TiTaO3 [Pmmn]
functional: r²SCAN+U
volume per atom: 11 Å^3/atom

rhombohedral Li₂MnNb₂O₅ [No. 160]
functional: r²SCAN+U
volume per atom: 10 Å^3/atom

monoclinic SrC₃ [No. 12]
functional: r²SCAN+rVV10
volume per atom: 15 Å^3/atom

triclinic Gd₃TiO₆ [No. 1]
functional: r²SCAN+U
volume per atom: 13 Å^3/atom

GeTaS4 [C2/m]
functional: r²SCAN+rVV10
volume per atom: 22 Å^3/atom

PtGa2 [P-62m]
functional: r²SCAN
volume per atom: 16 Å^3/atom
expt.: PtGa2 (Fm-3m): volume 17.21 Å³/atom (diffraction)

tetragonal Pt₄AsS₃ [No. 111]
functional: r²SCAN
volume per atom: 19 Å^3/atom

MnIr2O5 [P42/mnm]
functional: r²SCAN+U
volume per atom: 11 Å^3/atom

orthorhombic LaSc₃Si₃ [No. 71]
functional: r²SCAN
volume per atom: 22 Å^3/atom

Sr3Tm2Si5 [P21/m]
functional: r²SCAN
volume per atom: 24 Å^3/atom

monoclinic CuGaO₃ [No. 12]
functional: r²SCAN
volume per atom: 11 Å^3/atom

orthorhombic NbGa₃B₂ [No. 38]
functional: r²SCAN
volume per atom: 14 Å^3/atom

Na3FeSc2Ir2O9 [P63/mmc]
functional: r²SCAN
volume per atom: 11 Å^3/atom

monoclinic NH₄CrCl₃ [No. 9]
functional: r²SCAN+rVV10
volume per atom: 14 Å^3/atom

Mn3ClF5 [Cmmm]
functional: r²SCAN+U
volume per atom: 14 Å^3/atom

Si2ON2 [Cmc21]
functional: r²SCAN+rVV10
volume per atom: 12 Å^3/atom
expt.: volume 11.70 Å³/atom (diffraction)

hexagonal BaMnCrO₆ [No. 186]
functional: r²SCAN+U
volume per atom: 14 Å^3/atom

monoclinic In₂NbO₅ [No. 7]
functional: r²SCAN
volume per atom: 14 Å^3/atom

rhombohedral SrVO₃ [No. 166]
functional: r²SCAN
volume per atom: 12 Å^3/atom
expt.: SrVO3 (Pm-3m): volume 11.33 Å³/atom (diffraction)

triclinic Au₃IrOF₄ [No. 2]
functional: r²SCAN+rVV10
volume per atom: 14 Å^3/atom

Mg19C3N7S2I [P63/mmc]
functional: r²SCAN
volume per atom: 15 Å^3/atom

monoclinic ZrSbAs [No. 10]
functional: r²SCAN+rVV10
volume per atom: 24 Å^3/atom

tetragonal Fe₂MoO₆ [No. 136]
functional: r²SCAN+U
volume per atom: 11 Å^3/atom

orthorhombic (AsF₃)(BF₃) [No. 19]
functional: r²SCAN+rVV10
volume per atom: 15 Å^3/atom